Simulation summary

At the DFT (r2SCAN) level, O4PaSm [I41/amd] shows a crystal density of 9.23 g/cm3 and a formation energy with respect to competing phases of 12 meV/atom.

According to hybrid DFT (HSE06), defect chalcopyrite Ga2MgSe4 has a calculated energy gap of 2.9 eV. Experiment gives it a band gap of 2.96 eV (defect chalcopyrite-like, tetragonal, powder, 300 K, UV-Vis-NIR diffuse reflectance).